Simulation summary

Cu₂Au₂Ag in C2/c, #15 / DFT-r2SCAN / formation energy: 0.0 eV per atom
ScGaAlN3 in Imm2, +0.75% uniaxial strain along [010] / PET-OMat-S (machine-learned potential) / energy relative to the unstrained cell: 0.416 meV/atom / uniaxial stress, positive in tension: 1.777 GPa
Cd₃ZnHgSe₃Te₂ in Cm, #8 / Stillinger-Weber (force field) / volume: 29 Å³ per atom
Ca₂MgO₃ in Immm, #71 / vdW-DF-cx / volume: 12 Å³ per atom
Cs₂Y₂S₃Te in P3m1, #156, -3% biaxial strain in the (0001) plane / DFT-r2SCAN / strain normal to the (0001) plane: 1.664 %
Hf₃ZrGe₄Sb₄ in I4mm, #107, at 4 GPa / DFT-r2SCAN (remark: without LO-TO splitting) / highest zone-center phonon frequency: 231 cm⁻¹
Hg₆S₃SeTe₂ in P3m1, #156 / PET-OMAD-S (machine-learned potential) / elastic constant C44: 11.40 GPa / Poisson's ratio (Hill average): 0.376 / longitudinal speed of sound in a polycrystal: 2.886 km/s / transverse speed of sound in a polycrystal: 1.286 km/s / elastic Debye temperature: 140.9 K
HfAu₃S₄ in P-43m, #215 / DFT-r2SCAN / volume: 27 Å³ per atom
CaNi₃ZnAl in P2/m, #10 / DFT-HSE06 / volume: 15 Å³ per atom
Sr2Ca2Cd2P2BiSb in Cm / PET-OMAD-S (machine-learned potential) / lowest optical phonon at the zone centre (negative if imaginary): 41.64 cm⁻¹
GdPb₃ in R-3m, #166 / HISS / density of states within about 0.4 eV of the Fermi level: 0.517 states/eV per atom / spin polarisation near the Fermi level: 5.28 % / largest spin moment on one atom: 7.193 μB
Nb₂WB₆ in R-3m, #166 / PET-MAD-S 1.6 (machine-learned potential) (remark: doubtful: the cell and its end members may not have kept one structure) / energy of mixing from NbB2 and WB2 in the P6/mmm structure: -10.02 meV/atom
Hf₂ZrRh in P4/mmm, #123 / DFT-r2SCAN / formation energy: -0.5 eV per atom
TaAu in P4/nmm, #129, 4 + 4 superlattice / DFT-HSE06 (remark: doubtful: it includes the strain energy of another functional's geometry) / formation energy: -0.1 eV per atom
Cu2CdSiS2Se2 in Fmm2 / SevenNet-l3i5 (machine-learned potential) / formation energy: -0.4 eV per atom
NbPtCu4 in F-43m / DFT-HSE06 / volume: 13 Å³ per atom
ordered ZnSe₀.₅Te₀.₅ in R-3m, #166 / DFT (LDA) / volume: 20 Å³ per atom
Li₂MgPbSe₃S in P1, #1 / DFT-PBEsol / formation energy: -0.8 eV per atom
RbLiTiF₆ in P312, #149 / DFT-HSE06 / formation energy: -3.4 eV per atom
4H-SiC in P63mc / ωB97X / calculated smallest direct gap: 9.577 eV [measured: SiC (3C, F-43m): smallest direct gap 6.0 eV (298 K)]
ordered HfSe₁.₇₅S₀.₂₅ in Cm, #8 / rVV10 / volume: 26 Å³ per atom
NbAu₅ in Cmmm, #65, -2.4% uniaxial strain along [001] / DFT-r2SCAN (remark: without LO-TO splitting) / highest zone-center phonon frequency: 167 cm⁻¹
BaSrCaF₆ in Imm2, #44 / r2SCAN50 / calculated band gap: 12.5 eV
CuPtF₆ in R-3, #148, +2% uniaxial strain along [0001] / LDA+SOC / density of states within about 0.2 eV of the Fermi level: 0.682 states/eV per atom / largest spin moment on one atom: 0.615 μB / largest orbital moment on one atom, in size: 0.068 μB
NbGa in Cmcm, #63 / SevenNet-0 (machine-learned potential) / lowest optical phonon at the zone centre (negative if imaginary): 53.21 cm⁻¹
SrAgZnSi₂ in I-4m2, #119 / SevenNet-l3i5 (machine-learned potential) (remark: without LO-TO splitting) / highest zone-center phonon frequency: 388 cm⁻¹
NaAlSe₂ in P-3m1, #164 / DFT-HSE06 / lowest optical phonon at the zone centre (negative if imaginary): 121.6 cm⁻¹
Hg₄ZnS₂Te₃ in R3m, #160, on the lattice of Cd4ZnS2Te3 / DFT-PBEsol (remark: without LO-TO splitting) / highest zone-center phonon frequency: 269 cm⁻¹
ZrSi (zirconium monosilicide) in Fm-3m, #225 / MS2 / formation energy: -0.6 eV per atom [measured: ZrSi (phase not stated): formation enthalpy -155 kJ/mol (298 K)]
NbPtMo2S8 in P-6m2 / HSE06+D3(BJ) / density of states within about 0.4 eV of the Fermi level: 0.299 states/eV per atom
NiNb₂O₆ (nickel niobate) in C2/m, #12 / DFT-r2SCAN (remark: without LO-TO splitting) / highest zone-center phonon frequency: 853 cm⁻¹ [measured: NiNb2O6 (columbite, orthorhombic, Pbcn): highest zone-centre phonon 882 cm⁻¹ (powder, 300 K, micro-Raman)]
Si₃GeS₄Se₄ in P1, #1 / PET-OMat-S (machine-learned potential) / volume: 26 Å³ per atom